Calculated properties

formula; space group; case; theory; remark; result; measured
SrNi4O8; R-3m; Pt substituting for Ni (site 1 of 2), 1 in 8; PBEsol; -; "density of states within about 0.4 eV of the Fermi level 0.492 states/eV per atom; spin polarisation near the Fermi level 54.90 %; net spin moment of the cell 3.917 μB; largest spin moment on one atom 1.148 μB"; -
Rb2SnSb2; C2/c; point defect Te(Sb), site fraction 1/12; r2SCANh; -; "theoretical widest gap near the Fermi level 0.563 eV; theoretical gap between filled and empty levels 0.528 eV; net spin moment of the cell 1 μB; largest spin moment on one atom 0.096 μB"; -
Ti2WMoS8; Imm2; -; r2SCAN+D3(BJ); -; "lattice constant a 3.241 Å; lattice constant b 24.38 Å; lattice constant c 5.615 Å"; -
(110)-oriented Cr4Al surface; I4/m; d_slab = 18.1 Å; HSE03; -; work function 3.9 eV; -
FeCo5Ni12; Cmmm; neutral point defect V(Co) (site 3 of 3), 36 atoms per supercell; PBEsol; -; "mean outward shift of the defect site's first shell of neighbours -0.025 Å; largest shift of a host atom 0.077 Å"; -
Ga9Al16Pb2P18As9; Imm2; pair in the middle configuration; HSE06; doubtful; net spin moment of the cell 2 μB; -
silver arsenate; R3c; -; r²SCAN; -; volume 15 Å³ per atom; Ag3AsO4 (P-43n): volume 14.31 Å³/atom (diffraction)
Ag8P; I4/mmm; -; PET-OMat-S (machine-learned potential); -; lowest optical phonon at the zone centre (negative if imaginary) 65.99 cm⁻¹; -